Simulation summary

compound  symmetry  system  theory  result  experiment
KTaMoO$_{6}$  Cmm2  -  DFT (LDA)  net magnetic moment 0.00 μB/atom  -
Cr$_{3}$C$_{2}$  Cmcm  -  DFT-PBEsol  volume 8.7 Å³/atom  Cr3C2 (Pnma): volume = 8.98 Å³/atom (diffraction)
Ba$_{2}$ZrS$_{4}$  I4/mmm  -  DFT-r2SCAN  calculated band gap 0.92 eV  -
LiAgBr$_{2}$  P$\bar{4}$m2  -  r2SCAN+rVV10  net magnetic moment 0.00 μB/atom  -
Tl$_{5}$Se$_{2}$I  I4/mcm  -  DFT-r2SCAN  electronic permittivity by r2SCAN 11.18  -
Sn4Br7Cl  Pm  -  DFT-HSE06  calculated band gap 3.40 eV  -
Al3AsSeS2  Pm  -  DFT-r2SCAN  net magnetic moment 0.00 μB/atom  -
AgHgGaSe$_{3}$  C222$_{1}$  -  r2SCAN+rVV10  density-of-states mass of the electrons 0.13 mₑ; electron mass in the lightest direction 0.13 mₑ; electron mass in the heaviest direction 0.16 mₑ; electrons' distance to the next band at their edge 1.05 eV; density-of-states mass of the holes 2.74 mₑ; hole mass in the lightest direction 0.98 mₑ  -
NaSnAs  P63mc  -  r2SCAN+rVV10 with independent particles and r2SCAN+rVV10's gap, at long wavelengths  long-wave birefringence by independent particles 0.457; long-wave refractive index by independent particles 3.32  -
ThZrN2  R-3m  -  r2SCAN+rVV10  formation energy -1.88 eV/atom  -
La$_{2}$H$_{5}$  P4/nmm  -  r2SCAN+rVV10  net magnetic moment 0.00 μB/atom  -
Sr2AlSbO6  Fm-3m  -  DFT-HSE06  formation energy -2.59 eV/atom  -
ordered BiI$_{0.5}$Cl$_{0.5}$  C2/m  temperature: 600, bands: hse06, doping: 20  r2SCAN's bands fitted to HSE06's (with spin-orbit coupling)  band gap of the bands used, in HSE06 with spin-orbit coupling, negative for an overlap 0.07 eV  -
Na3Bi4Sb  P4/mmm  -  r2SCAN+rVV10  net magnetic moment 0.00 μB/atom  -
Ba3InS4Cl  I4/mcm  -  DFT-HSE06  calculated least direct gap 3.98 eV  -
defect chalcopyrite HgGa2S4  I-4  -  r2SCAN+rVV10  density 4.96 g/cm³; cohesive energy 3.41 eV/atom  density = 5 g/cm³ (defect chalcopyrite)
B$_{2}$S$_{3}$  Cm  -  DFT-r2SCAN  volume 25.6 Å³/atom  B2S3 (P21/c): volume = 20.04 Å³/atom (diffraction)
ZrGeTe$_{4}$  Cmc2$_{1}$  -  a calculation of effective masses (r2SCAN on HSE06+D3's structure, without spin-orbit coupling)  mean hole mass 0.51 mₑ; density-of-states mass of the electrons 0.63 mₑ; electron mass in the lightest direction 0.31 mₑ; electron mass in the heaviest direction 0.41 mₑ; electrons' distance to the next band at their edge 0.00 eV; density-of-states mass of the holes 0.60 mₑ  -
ScNi$_{4}$In  F$\bar{4}$3m  -  r2SCAN+rVV10  density 8.30 g/cm³; energy above competing phases -60 meV/atom; cohesive energy 4.82 eV/atom; states at Fermi level 0.73 per eV per atom  -
NbFeP  Pnma  -  DFT-PBEsol  lowest optical vibration at Γ 148 cm⁻¹; highest vibration at Γ, without the longitudinal shift 442 cm⁻¹; root-mean-square frequency of the vibrations 294 cm⁻¹  -
Sr(N3)2  Fddd  compare: mixture  PBE against the same mixture  energy in PBE above the mixture of its competing phases 54 meV per atom  -
BaTl$_{3}$Ge  I4mm  -  DFT-PBEsol  net magnetic moment 0.00 μB/atom  -
MoH  Fm-3m  -  PBEsol with the coupling to phonons  Sommerfeld coefficient γ 4.25 mJ/(mol K²)  -
filled skutterudite BaOs$_{4}$Sb$_{12}$  -  -  PBEsol, quasi-harmonic to first order  mean linear thermal expansion at 300 K by PBEsol 8.0 10⁻⁶/K; mean linear thermal expansion from 300 to 1000 K by PBEsol 8.3 10⁻⁶/K; mean Grüneisen parameter at 300 K by PBEsol 1.51; thermal pressure coefficient at 300 K by PBEsol 2.55 MPa/K  -
Fe$_{2}$PdGe  P4/mmm  -  DFT-r2SCAN  volume 13.4 Å³/atom  -
Lu$_{3}$CuC$_{4}$  Immm  -  DFT-r2SCAN  volume 12.9 Å³/atom  -
Li$_{2}$MgAl  F$\bar{4}$3m  -  DFT-r2SCAN  volume 18.2 Å³/atom  -
LiBaPbSn  Cmcm  -  DFT-r2SCAN  net magnetic moment 0.00 μB/atom  -
Ti$_{2}$GeN  P6$_{3}$/mmc  -  DFT-r2SCAN  net magnetic moment 0.00 μB/atom  -
V$_{2}$O$_{5}$  C2/m  -  r2SCAN+rVV10  formation energy -2.46 eV/atom  V2O5 (Pmmn): formation enthalpy = -373 kcal/mol (298 K)
Cs$_{2}$AuCl  P4/mmm  -  r2SCAN+rVV10  density 5.82 g/cm³; energy above competing phases 20 meV/atom; cohesive energy 2.98 eV/atom  -
1T-TaS$_{2}$  -  -  vdW-DF-cx  density 7.24 g/cm³; energy above competing phases 23 meV/atom; states at Fermi level 0.48 per eV per atom  density = 7.16 g/cm³ (1s, x-ray)